Computed values

At the r²SCAN+rVV10 level, Ca2Cl6Mo in Pmm2 shows a total magnetic moment per atom of 0.0 μ_B/atom.
According to r²SCAN, TaU2 in P6/mmm has a total magnetic moment per atom of 0.0 μ_B/atom.
At the r²SCAN level, Fe2Si3 in P-4c2 shows a calculated smallest direct band-gap energy E_g,dir of 0.38 eV.
According to r²SCAN+rVV10, CuEuLuSe3 in Cmcm (remark: the magnetic order is undecided) has a total magnetic moment per atom of 1.2 μ_B/atom.
According to r²SCAN, F4PdRb in P4/mmm (bands: r2scan) has a frontier d-electron bandwidth W of 5.18 eV, a maximum hopping amplitude t_max of the frontier d bands of 0.668 eV and a frontier d-level spread of 2.95 eV.
At the r²SCAN level, half-Heusler HfIrSb shows a ρ of 13.09 g/cm³, a ΔE vs. competing phases of -280 meV/atom and a cohesive energy of 6.39 eV/atom.
According to r²SCAN, EuFMnSb in P4/nmm (remark: the magnetic order is undecided) has a largest local moment of 6.73 μB, a magnetization of 0.00 T and an energy by which FM order is favored over the best competing order of -163 meV per magnetic atom.
According to GGA-PBE, D022 Ni3V has an elastic shear modulus of 101.9 GPa and a modulus of elasticity in tension of 264 GPa.
At the r²SCAN0 level, LiBO2 in I-42d shows a calculated smallest direct band-gap energy E_g,dir of 10.55 eV, a ρ of 2.95 g/cm³ and a ΔE vs. competing phases of -36 meV/atom. Experiment gives LiBO2 (P21/c) an optical gap of 7.56 eV (vacuum-UV transmission cutoff) and a density of 2.18 g/cm³.
At the r²SCAN level, AlAs2Na3 in Ibam shows a volume of 24 Å^3/atom.
At the r²SCAN level, N3Na3W in Cmc2_1 shows a total magnetic moment per atom of 0.0 μ_B/atom.
At the GW (G₀W₀@r²SCAN) level, AsPRu in Pmn2_1 (start: r²SCAN) shows a calculated E_g of 0.9 eV. As measured, AsPRu (phase not stated) has an optical gap of 0.8 eV (298 K, approximate, sintered powder, diffuse reflectance).
At the r²SCAN+U level, Ba2HfMoO6 in P4/mmm shows a calculated E_g of 1.1 eV.
According to r²SCAN+rVV10, PtSbY in F-43m has a volume of 24 Å^3/atom. When it is measured, the volume is 23.05 Å³/atom (diffraction).
According to r²SCAN, PtSbTe in P2_13 has an E_f of -0.4 eV/atom.
At the r²SCAN level, polydymite (Ni3S4) shows an E_f of -0.5 eV/atom. In experiments on it, the formation enthalpy is -301.2 kJ/mol, or -0.446 eV/atom (298 K).
According to HSE, O15V7 in P1 has a largest local moment of 1.47 μB, a magnetization of 0.11 T and an energy by which FM order is favored over the best competing order of -6 meV per magnetic atom.
According to GGA-PBE, NiTa4 in I4/m has a calculated E_g of 0.0 eV.
According to HSE, Al2BeO4 in P-3m1 has an E_f of -3.0 eV/atom. When Al2BeO4 (Pnma) is measured, the formation enthalpy is -549.4 kcal/mol (298 K).
At the r²SCAN level, B4Os2PaRu2 in P4_2 shows a volume of 12 Å^3/atom.
According to r²SCAN+rVV10, MgBeI4 in P-42c has an E_f of -0.9 eV/atom.
At the r²SCAN level, InKTe2 in I-4m2 shows a total magnetic moment per atom of 0.0 μ_B/atom.
At the r²SCAN level, β-N4Si3 shows a bulk modulus B_0 of 255 GPa. Measurements on N4Si3 (P63/m) find a bulk modulus of 236 GPa (β).
At the r²SCAN level, NaMoSi2O6 in P-1 shows an E_f of -2.6 eV/atom.